When the (1 0 1) surface plane of Zn₂TiO₄ (zinc orthotitanate) (I4̄2d, no. 122) is calculated with DFT-r2SCAN, the E_surf is 1.0 J m-2.

When substitutional N on the O site (N_O) in Pb₃ZrTi₂O₉ (Pmm2, no. 25) is calculated with r2SCAN, against HSE06's band edges, the donor ionization energy is 2.45 eV, the acceptor ionisation energy (EA − EV) is 0.94 eV, the min(ET − EV, EC − ET) for the deepest defect level is 0.94 eV, the photon energy ħω_max at the maximum of the defect emission band is 1.99 eV and the classical energy barrier to non-radiative capture at the defect is 1.26 eV.

We ran r2SCAN (on a learned potential's structures, which DFT didn't relax again where its forces were small, with any size correction from that potential's own relaxations) on BaSb₂O₆ (barium antimonate) (P3̄1m, no. 162) (ion: Cu, by: interstitial, directions: 1) and found that its interstitial Cu migration barrier along the lowest-energy path is 0.598 eV.

When α-thorium silicate is calculated with r2SCAN (on a learned potential's structures, which DFT didn't relax again where its forces were small, with any size correction from that potential's own relaxations), the interstitial Cu migration barrier along the lowest-energy path is 0.103 eV.

We ran RPBE on Mo₆Fe₇(0001) surface (R3̄m, no. 166) and found that its hydrogen adsorption energy calculated with the RPBE functional is -0.72 eV.

When MgZnSnO4 (P4122) is calculated with DFT-r2SCAN, the ΔHf is -2.1 eV per atom.

When PbHg₃Cd₈S₁₂ (P1, no. 1) is calculated with HSEsol, the calculated band-gap energy is 1.4 eV.

When a neutral O vacancy in ScIrO4 (P2/c) is calculated with DFT-r2SCAN, the ΔM_tot per vacancy is 0.65 μ_B.

We ran DFT-r2SCAN on Y₂Cd₃In₃ (Pmmm, no. 47) and found that its ΔHf is -0.5 eV per atom.

When Cu₂CdSn₃S₈ (R3̄m, no. 166) is calculated with DFT-r2SCAN, the calculated band-gap energy is 0.8 eV.

We ran DFT-r2SCAN on a neutral Se vacancy (V_Se) in Mg₂SiSe₄ (I4̄, no. 82) and found that its ΔM_tot per vacancy is 0.00 μ_B.

We ran r2SCAN+rVV10 on Li2SnN2 (P-3m1) and found that its net magnetic moment μ is 0.0 μB per atom.

We ran r2SCAN+rVV10, against HSE06's band edges on interstitial Zn in In7AlSb8 (F-43m) and found that its donor ionization energy is 0.13 eV and its min(ET − EV, EC − ET) for the deepest defect level is 0.13 eV.

When Nb₂NiP (P2₁/m, no. 11) is calculated with DFT-r2SCAN, the shear modulus is 118 GPa and the modulus of elasticity is 302 GPa.

When Ba4P3 (Pbam) is calculated with r2SCAN+rVV10, the ΔHf is -1.3 eV per atom.

We ran r2SCAN+rVV10 on NaCuTe (P4/nmm, no. 129) and found that its volumetric mass density is 5.37 g cm⁻³, its energy relative to competing phases is 30 meV atom⁻¹ and its crystal binding energy relative to isolated atoms is 3.16 eV per atom.

We ran DFT-PBEsol on Sc₆TcPd₅ (Cmmm, no. 65) and found that its shear modulus is 41 GPa and its modulus of elasticity is 110 GPa.

We ran DFT-r2SCAN on Fe64PdSi63 (Pm-3m) (remark: the magnetic order is undecided) and found that its largest atom-resolved magnetic moment is 0.40 μ_B, its magnetic polarization J is 0.00 T, its absolute spin polarisation at the Fermi level is 0.00 % and its energetic preference for ferromagnetism over the lowest-lying alternative ordering is -1 meV per magnetic atom.

We ran r2SCAN+rVV10 on cubic germanium telluride and found that its shear modulus is 48 GPa and its modulus of elasticity is 110 GPa. As measured, GeTe (R3m) has a shear modulus of 20 GPa (resonant ultrasound spectroscopy at room temperature) and a Young's modulus of 50.9 GPa (resonant ultrasound spectroscopy at room temperature).

We ran BEEF-vdW, on RPBE's structures on LiNb₂O₄(0 1 0) surface (Pnnm, no. 58) and found that its H adsorption energy (BEEF-vdW) is 0.03 eV.

We ran DFT-r2SCAN on TaMo2 (Fmmm) and found that its bulk elastic modulus is 249 GPa.

When Mn₆Co₅Ge (Imm2, no. 44) is calculated with DFT-r2SCAN, the rms Fermi velocity is 2.61 10⁵ m/s, the plasma frequency along the a axis is 2.68 eV, the plasma energy along the b direction is 2.19 eV and the c-axis plasma energy ħω_p is 2.27 eV.

When a neutral N vacancy (V_N) in LaFe₂AsN (Cmcm, no. 63) (N-rich) is calculated with DFT-r2SCAN, the E_form is 3.1 eV.

We ran DFT-r2SCAN on Au₅Ga₂ (C2/c, no. 15) (remark: with spin-orbit coupling) and found that its energy relative to competing phases is 33 meV atom⁻¹.

When HfAsSe (Immm, no. 71) is calculated with r2SCAN+rVV10, the volumetric mass density is 9.24 g cm⁻³, the energy relative to competing phases is -8 meV atom⁻¹, the crystal binding energy relative to isolated atoms is 5.39 eV per atom and the N(EF) is 0.13 per eV per atom.

When FeCu (P4/mmm, no. 123) is calculated with DFT-r2SCAN, the ΔHf is 0.1 eV per atom. Experimentally, FeCu (alloy, Fm-3m) has a formation enthalpy of 25.99 kJ/mol, or 0.1347 eV/atom (DSC heat of decomposition into Fe and Cu).

We ran r2SCAN+rVV10 on Sr₂NiCu (P6₃/mmc, no. 194) and found that its net magnetic moment μ is 0.0 μB per atom.

When SrAl₂O₄ (strontium aluminate) (P6₃22, no. 182) is calculated with DFT-r2SCAN, the volumetric mass density is 3.49 g cm⁻³, the energy relative to competing phases is 45 meV atom⁻¹ and the crystal binding energy relative to isolated atoms is 6.18 eV per atom.

We ran r2SCAN+rVV10 on Ca₂TiO₄ (I4/mmm, no. 139) and found that its volumetric mass density is 3.71 g cm⁻³, its energy relative to competing phases is 43 meV atom⁻¹ and its crystal binding energy relative to isolated atoms is 6.37 eV per atom.

We ran RPBE on BiPt₂Te₃(0001) surface (P3̄m1, no. 164) (remark: relaxed again to a volume 9% larger than its try's) and found that its oxygen adsorption energy calculated with the RPBE functional is 1.695 eV, its OOH adsorption energy using the revised PBE functional of Hammer, Hansen and Nørskov is 3.78 eV and its relative adsorption energy Ead(O) − Ead(OOH) at the RPBE level is -2.09 eV.

When Rb₂LaIO₆ (R3̄m, no. 166) is calculated with DFT-r2SCAN, the ΔHf is -1.8 eV per atom.

We ran r2SCANh on Ba₇YCu₁₆O₁₆ (I4̄2m, no. 121) and found that its volume is 16 Å^3/atom.